Calculated properties

orthorhombic Mg$_{3}$ZnF$_{8}$ in No. 44
functional: GGA-PBEsol
atomic volume: 11.1 Å^3/atom

orthorhombic HfZr$_{2}$TiN$_{4}$ in No. 67
functional: BLYP
average DOS within approximately ±0.4 eV of the Fermi level: 0.395 states/eV per atom
total-energy difference E − E(ordered I4/mmm): -4.959 meV per atom

orthorhombic Ba$_{2}$TiSnO$_{6}$ in No. 25, +1.5% uniaxial strain along [001], other dimensions held
functional: PET-OMat-S (machine-learned potential)
E(ε) − E(0): 1.597 meV per atom
uniaxial stress (tension positive): 2.353 GPa

monoclinic ZrNbMo$_{2}$N$_{4}$ in No. 10, +1.5% biaxial strain in the (001) plane, other dimensions held
functional: r²SCAN
average DOS within approximately ±0.2 eV of the Fermi level: 0.330 states/eV per atom
E(ε) − E(0): 10.24 meV per atom
avg. in-plane stress (+ = tension): 9.718 GPa

cubic LaAlO3 in Pm-3m, -2% biaxial strain in the (111) plane
functional: r²SCAN
remark: doubtful
hole effective mass m$_{h}$* harmonically averaged over directions: 0.911 m_0

hexagonal MoRe$_{6}$Co in No. 187, +1% biaxial strain in the (11-20) plane
functional: MACE-MPA-0 (machine-learned potential)
atomic volume: 14.7 Å^3/atom

GeSi3 in P3m1, +1% biaxial strain in the (10-10) plane
functional: PW91
computed lowest direct bandgap: 0.694 eV

trigonal AlB$_{2}$P$_{3}$ in No. 156, -1% uniaxial strain along [0001]
functional: GGA-PBE
atomic volume: 14.4 Å^3/atom

trigonal CdZnO$_{2}$ in No. 156
functional: GGA-PBEsol
atomic volume: 14.0 Å^3/atom

Cu3Sn in P-6m2
functional: RPBE
atomic volume: 16.5 Å^3/atom
experimental value: Cu3Sn (Cmcm): volume 14.29 Å³/atom (293 K, diffraction)

cubic Li$_{5}$SbO in No. 216
functional: GGA-PBE
remark: doubtful: it includes the strain energy of another functional's geometry
E$_{f}$: -0.91 eV atom⁻¹

cubic Na$_{4}$MoWO$_{8}$ in No. 216, +2.4% uniaxial strain along [110], other dimensions held
functional: r²SCAN
hole effective mass m$_{h}$* harmonically averaged over directions: 5.227 m_0
E(ε) − E(0): 2.288 meV per atom
uniaxial stress (tension positive): 2.366 GPa

trigonal LaYS$_{3}$ in No. 156, +0.5% uniaxial strain along [11-20]
functional: DFT-LDA
computed lowest direct bandgap: 1.972 eV
experimental value: unstrained LaYS3 (P21/m): band gap 2.0 eV (at an unstated temperature)

ZrIr4Ag in F-43m
functional: SevenNet-l3i5 (machine-learned potential)
E$_{f}$: -0.26 eV atom⁻¹

monoclinic AsPTe$_{3}$ in No. 12
functional: PBE+D3(BJ)
G$_{H}$: 26.62 GPa
Hill-averaged Young's modulus: 63.91 GPa
Poisson's ratio (Voigt–Reuss–Hill average): 0.200

hexagonal LiCuSi in No. 189
functional: GGA-PBEsol
bulk modulus B: 86 GPa